DFT results

As measured, MgAuGa (P-62m) has a volume of 17.62 Å³/atom (296 K, diffraction). At the r2SCAN level, MgAuGa in P-62m, #189 shows an atomic volume of 17.7 Å3/atom.
At the HSEsol level, LiSrMg3Bi3 in R3m, #160 shows a theoretical E_g (direct) of 1.09 eV and a density of 5.68 g/cc.
Experiment gives Sn (α (gray tin)) a band gap of 0.0 eV. At the r²SCAN+rVV10 level, simple hexagonal Sn shows a theoretical E_g of 0.00 eV.
At the r²SCANh level, scheelite-type CsReO4 shows a theoretical E_g of 5.80 eV.
According to r²SCAN+rVV10, Th2C2Br in C2/m, #12 (non-spin-polarized) has a formation enthalpy of -0.91 eV per atom.
Measurements on CrS (monoclinic, C2/c) find a density of 4.09 g/cm³ (theoretical density). Measurements on CrS (phase not stated) find a cohesive energy of 824 kJ/mol, or 4.27 eV per atom (heats of formation). According to r²SCAN+rVV10, CrS in I4/m, #87 has a density of 4.09 g/cc, a decomposition energy ΔE_d (compound minus competing phases) of 38 meV/atom and a cohesive energy of 4.28 eV per atom.
At the r2SCAN level, MnPdAs in P4/nmm, #129 shows a decomposition energy ΔE_d (compound minus competing phases) of 37 meV/atom and a N(E_F) of 0.29 per eV per atom.
At the r²SCAN+rVV10 level, LiVO3 in C2/c, #15 shows a magnetic moment of 0.00 μB/atom.
According to r2SCAN, TlBaLaI6 in P312, #149 has a formation enthalpy of -1.60 eV per atom.
According to HSE06+D3, Th2OsI2 in R-3m, #166 has a density of 9.60 g/cc.
At the r2SCAN level, HfMnCo in Imma, #74 shows a formation enthalpy of -0.29 eV per atom.
At the r²SCAN+U level, elpasolite K2NaCrF6 shows a density of 3.17 g/cc and a decomposition energy ΔE_d (compound minus competing phases) of -43 meV/atom.
At the r²SCAN+rVV10 level, Cs2KAcI6 in P2_1/c, #14 shows a formation enthalpy of -1.78 eV per atom.
Experimentally, LiBr (cubic, Fm-3m) has a density of 3.46 g/cm³ (298 K). At the r²SCAN+D4 level, wurtzite LiBr shows a density of 2.92 g/cc.
According to PBEsol, SmSbTe in P4/nmm, #129 has a PBEsol band gap excluding f states (at the Hubbard-I valence) of 0.0 eV.
According to r2SCAN, BiThUN2 in P4/nmm has a formation enthalpy of -1.55 eV per atom.